Computed values

Crystal & Space group & Method & Bulk modulus B [GPa] & measured \\
\hline
Sc2TeO6 & R-3 & MACE-MPA-0 (machine-learned potential) & 44 & - \\
LaLuSi$_{2}$O$_{7}$ & C2 & SevenNet-0 (machine-learned potential) & 127 & - \\
ZrTiN2 & P4/mmm & DFT-PBE & 258 & - \\
ordered Mg$_{0.5}$Zn$_{0.5}$Ga$_{2}$O$_{4}$ & F-43m & MACE-MPA-0 (machine-learned potential) & 164 & - \\
NiZnSn$_{2}$ & P-3m1 & DFT (LDA) & 105 & - \\
B2 AuZn & Pm-3m & DFT-PBE & 117 & bulk modulus = 131.5 GPa (single crystal, from measured elastic constants) \\
TiSiO$_{4}$ & P2 & rigid-ion Morse (force field) & 19 & - \\
TaNbP2 & Imm2 & DFT-PBEsol & 212 & - \\